Crystal	Space group	System	Method	Remark	Result	expt.
Cu2VGaO4	P-6m2, No. 187	with the lattice vectors of Cu2AlGaO4	BEEF-vdW	-	near-Fermi-level density of states (DOS, window half-width ≈ 0.4 eV) 0.291 states/eV per atom; degree of spin polarisation around EF 96.78 %; maximum atom-resolved spin moment 1.782 μB	-
HfV8Mo2W	P3m1, No. 156	pressurized to 5 GPa	GGA-PBEsol	-	near-Fermi-level density of states (DOS, window half-width ≈ 0.4 eV) 0.773 states/eV per atom	-
HfTaSe4	P-3m1, No. 164	-	DFT-LDA	-	near-Fermi-level density of states (DOS, window half-width ≈ 0.2 eV) 0.422 states/eV per atom	-
Zn6TiO8	Fm-3m, No. 225	-	HSE06 hybrid DFT	-	computed E_gap 3.19 eV	-
SrMnGa3	Pm-3m, No. 221	-	r2SCAN meta-GGA	-	computed E_gap 0.00 eV	-
Pb2CdSn3S6	C2/m	-2% uniaxial strain along [100]	HSE06 hybrid DFT	-	computed minimum direct band gap 0.699 eV	-
pre-perovskite PbTiO3	I4/m, No. 87	uniaxially strained by -2.4% along [001]	r2SCAN meta-GGA	-	E_strain 4.487 meV per atom; σ_uniaxial (tensile > 0) -3.956 GPa	-
CuTaF6	P4_2/mcm, No. 132	-	HSE06 hybrid DFT	-	computed minimum direct band gap 3.800 eV; shear modulus (VRH average) 5.76 GPa; VRH-averaged elastic modulus E 16.37 GPa; elastic constant C11 61.58 GPa; elastic constant C12 22.46 GPa; elastic constant C13 22.96 GPa	-
Co5PdAl6	Cmmm, No. 65	uniaxially strained by +1% along [010]	r2SCAN meta-GGA	-	magnetic moment per atom 0.20 μB per atom	-
Sc5MnBi3	P63/mcm	-	GGA-PBE	-	magnetic moment per atom 0.05 μB per atom	-
Co4NiCu	P3m1, No. 156	-	DFT-LDA	-	magnetic moment per atom 1.15 μB per atom	-
Hg2Cd2S3Se	Pmm2, No. 25	-	MACE-MPA-0 (machine-learned potential)	-	E_f -0.39 eV/atom	-
Ta7V	Pmmm, No. 47	-	mBEEF	-	near-Fermi-level density of states (DOS, window half-width ≈ 0.2 eV) 1.428 states/eV per atom	-
In2Ga2BAs5	C2	-	GGA-PBEsol	doubtful: it relaxed to a cell whose proportions differ from the given one's by over 8%	energy relative to the ordered I-4m2 structure -0.827 meV per atom	-
Na4Ga3Ge	Pmm2, No. 25	-	DFT-LDA	-	near-Fermi-level density of states (DOS, window half-width ≈ 0.2 eV) 0.525 states/eV per atom	-
SrPb2SnTe4	P4/mmm, No. 123	-	vdW-DF-cx	-	directional harmonic mean hole mass ⟨1/mh*⟩⁻¹ 0.156 m₀	-
Ca2MgRhO6	R-3, No. 148	-3.6% (0001) biaxial strain	r2SCAN meta-GGA	not the ground state	atomic volume 11.0 Å³/atom	-
AgSbF4	P4/mmm, No. 123	-	GGA-PBEsol	-	E_f -1.76 eV/atom	-
InGa4P2As3	Imm2, No. 44	-3% (001) biaxial strain	r2SCAN meta-GGA	-	directional harmonic mean hole mass ⟨1/mh*⟩⁻¹ 0.169 m₀; E_strain 16.96 meV per atom; ⟨σ∥⟩ (tension positive) -4.077 GPa	-
RbPrS2	R-3m, No. 166	+1.5% (0001) biaxial strain	PBEsol+U+SOC	-	maximum atom-resolved spin moment 1.868 μB; magnitude of the largest atomic orbital magnetic moment 1.179 μB	-
CoCu4	P4_2/m, No. 84	-	GGA-PBEsol	-	near-Fermi-level density of states (DOS, window half-width ≈ 0.4 eV) 0.744 states/eV per atom; degree of spin polarisation around EF -55.25 %; maximum atom-resolved spin moment 1.338 μB	-
Ti2CoSb	P21/m	-	optPBE-vdW	-	near-Fermi-level density of states (DOS, window half-width ≈ 0.2 eV) 0.860 states/eV per atom	-
C6H20Cl2N2O10	C2/c, No. 15	pressurized to 1.5 GPa	PET-OMat-S+D3(BJ) (machine-learned potential)	-	atomic volume 8.0 Å³/atom	C6H20Cl2N2O10 (C2/c) at ambient pressure: volume 8.63 Å³/atom (150 K, diffraction)
C6H6In2F2O4	P-1, No. 2	pressurized to 0.5 GPa	AK13	-	computed minimum direct band gap 3.875 eV	-